Task: estimate the DFT (r2SCAN) result for Cd5STe4 [R3m].
Answer: mh* (harmonic average over directions) 0.224 m0

Q: What does DFT (LDA) give for InGa2AlAs4 [Cm] (+1.5% uniaxial strain along [001])?
A: The mh* (harmonic average over directions) is 0.074 m0, the strain-induced change in total energy is 1.642 meV/atom and the σ (uniaxial, tension positive) is 1.540 GPa.

Q: What does DFT (r2SCAN) give for AlNbO₄ [Pbcn] (-2.4% biaxial strain in the (001) plane) (remark: doubtful)?
A: The mh* (harmonic average over directions) is 1.043 m0.

Task: estimate the DFT (LDA) result for Sr2ZrPbO6 [P4/mmm] (remark: doubtful).
Answer: mh* (harmonic average over directions) 0.838 m0

Task: estimate the DFT-PBEsol result for Al₃As₅In₂ [C2] (-1% biaxial strain in the (001) plane).
Answer: mh* (harmonic average over directions) 0.192 m0, strain-induced change in total energy 1.794 meV/atom and avg. in-plane stress (+ = tension) -1.152 GPa

Q: What does DFT-PBEsol give for HfO₈Ti₃ [Immm]?
A: The mh* (harmonic average over directions) is 2.358 m0.

Task: estimate the DFT-PBEsol result for C₂SiSn [P4̄m2].
Answer: mh* (harmonic average over directions) 0.362 m0

Q: What does PBE+D3 give for Sb3AsSe3 [R3m] (+2.4% uniaxial strain along [1-100]) (remark: doubtful)?
A: The mh* (harmonic average over directions) is 0.759 m0.

Task: estimate the DFT-PBE result for NbO₈TaY₂ [C2] (-2% biaxial strain in the (001) plane).
Answer: mh* (harmonic average over directions) 1.844 m0

Task: estimate the DFT-PBE result for Li₂O₇SrTa₂ [I4/mmm] (-1.5% uniaxial strain along [001]).
Answer: mh* (harmonic average over directions) 1.547 m0, strain-induced change in total energy 0.909 meV/atom and σ (uniaxial, tension positive) -1.270 GPa

Task: estimate the DFT-PBEsol result for CrLiS₂ [C2/m].
Answer: mh* (harmonic average over directions) 1.535 m0 and maximum spin magnetic moment on a single atom 2.654 μ_B
Experiment gives CrLiS2 (P-3m1) an ordered moment of 2.26 μB (for Cr, by neutron scattering).

Q: What does DFT-PBE give for BeP₂SSc₂ [P6̄m2] (at 3 GPa) (remark: doubtful: the gap is so narrow that the bands may be inverted)?
A: The mh* (harmonic average over directions) is 0.373 m0.